Simulation summary

Measurements on In (I4/mmm) find a plasma energy of 10.9 eV (unrestricted Drude plus two-Lorentz fit). We ran BLYP on body-centered tetragonal In (remark: doubtful) and found that its electronic density of states near the Fermi level (within about 0.2 eV) is 0.554 states/eV per atom, its ⟨v$_F$⟩ is 11.73 10⁵ m/s, its intraband plasma frequency ω$_p$ (isotropic average) is 8.473 eV and its directionally averaged resistivity–mean free path product is 8.950 10⁻¹⁶ Ω m².
When Cu$_2$In (space group Fd$\bar{3}$m) is calculated with MS-PBEl, the electronic density of states near the Fermi level (within about 0.2 eV) is 0.229 states/eV per atom.